| Formula | Symmetry | Case | measured | Theory | Mean atomic volume [Å³ per atom] |
|---|---|---|---|---|---|
| A15 Zr3Au | - | - | volume = 20.64 Å³/atom (diffraction) | r2SCAN+rVV10 | 20.7 |
| LuTiO3F | C2/m, No. 12 | no spin | - | DFT (r2SCAN) | 13.1 |